Simulation summary

Within MACE-MPA-0+D3(BJ) (machine-learned potential), sodium metaphosphate (No. 167) (remark: without LO-TO splitting) is found to have a highest phonon wavenumber at q = 0 (without LO–TO splitting) of 873 cm-1. Within DFT-LDA, PbSi7C8 (P3m1) (at 16 GPa) is found to have a volume per atom of 10.3 Å3/atom. Within SevenNet-l3i5 (machine-learned potential), CsPbFBr2 (No. 123) is found to have a volume per atom of 36.0 Å3/atom. Within PET-MAD-S 1.6 (machine-learned potential), ordered Mg0.5Zn0.5Se (No. 166) is found to have a volume per atom of 19.7 Å3/atom. Experimentally, unstrained Mg (P63/mmc) has a volume of 23.24 Å³/atom (diffraction). Within EAM (force field), hcp magnesium (-2.4% (11-20) biaxial strain) is found to have a volume per atom of 22.1 Å3/atom. ordered WS1.25Se0.75 (No. 156) (-1% (0001) biaxial strain) was studied in GFN1-xTB (tight binding), where its volume per atom equals 17.4 Å3/atom. Within DFT (PBE), ordered CuIn0.5Al0.5Se2 (No. 164) is found to have a bulk modulus B of 52 GPa. Hf2VCN2 (No. 156) was studied in DFT (PBE), where its mass density equals 11.29 g cm⁻³, its nearest-neighbor distance averaged over all atoms equals 2.181 Å, its unit-cell edge length a equals 3.175 Å, its unit cell dimension c equals 7.548 Å and its average nearest-neighbor distance at the 6-coordinate V site equals 2.178 Å. Within PET-OMat-S (machine-learned potential), NbOTe (No. 31) is found to have a bulk modulus B of 92 GPa. MgHF (F-43m) was studied in GW (G0W0 from PBE), where its calculated bandgap energy equals 7.07 eV. PtNiAl3 (No. 156) (at 8 GPa) was studied in DFT (PBEsol), where its volume per atom equals 14.1 Å3/atom. Within MACE-MPA-0 (machine-learned potential), Fe3Pt4Ni5 (No. 47) (+2.4% uniaxial strain parallel to [001]) is found to have an elastic strain energy of 4.158 meV atom⁻¹ and a uniaxial normal stress (compression negative) of 4.342 GPa. ordered In0.5Ga0.5S (No. 187) (+1.5% (0001) biaxial strain) was studied in r2SCAN+rVV10, where its elastic strain energy equals 3.737 meV atom⁻¹ and its average in-plane stress (tensile positive) equals 1.726 GPa. ordered PbHf0.5Ti0.5O3 (No. 123) was studied in SevenNet-l3i5 (machine-learned potential) (remark: without LO-TO splitting), where its highest phonon wavenumber at q = 0 (without LO–TO splitting) equals 770 cm-1. When Ba2PbO4 (I4/mmm) is measured, the optical gap is 1.45 eV (from a Tauc plot, at an unstated temperature, by diffuse reflectance, on a powder). Ruddlesden-Popper Ba2PbO4 (I4/mmm) was studied in HSE06@PBE, where its calculated bandgap energy equals 2.26 eV. Within r2SCAN meta-GGA, Hf4ZrNbN6 (No. 156) (+3% (0001) biaxial strain) is found to have a mean density of states in a window of roughly ±0.4 eV centred on EF of 0.312 states/eV per atom, an elastic strain energy of 27.93 meV atom⁻¹ and an average in-plane stress (tensile positive) of 12.90 GPa. Within DFT (PBEsol), ordered Mg0.25Cd0.5Zn0.25S (No. 156) is found to have a calculated bandgap energy of 1.58 eV. Within DFT (PBEsol), a two-dimensional structure of SnBi2Te4 is found to have a lowest optical phonon frequency at Γ (imaginary shown as negative) of 24.82 cm-1. In experiments on unstrained Y (P63/mmc), the volume is 33.79 Å³/atom (diffraction). Within MEAM (force field), alpha-yttrium (-1.5% uniaxial strain parallel to [11-20]) is found to have a volume per atom of 32.9 Å3/atom. Within PET-OMat-S (machine-learned potential), Pd6MoSi6 (No. 191) (remark: without LO-TO splitting) is found to have a highest phonon wavenumber at q = 0 (without LO–TO splitting) of 446 cm-1. Within DFT (PBEsol), InGa5P6 (No. 156) is found to have a bulk modulus B of 81 GPa. Within PET-MAD-S 1.6 (machine-learned potential), ordered Ga0.5Al0.5Sb (No. 115) (remark: without LO-TO splitting) is found to have a highest phonon wavenumber at q = 0 (without LO–TO splitting) of 322 cm-1. Within CHGNet 0.3.0+D3(BJ) (machine-learned potential), cubic LAO (No. 221) (+1.5% uniaxial strain parallel to [110]) is found to have an elastic strain energy of 1.997 meV atom⁻¹ and a uniaxial normal stress (compression negative) of 3.980 GPa. Within PW91, CdHg5S6 (No. 5) is found to have an electron effective mass m* of 0.49 m₀.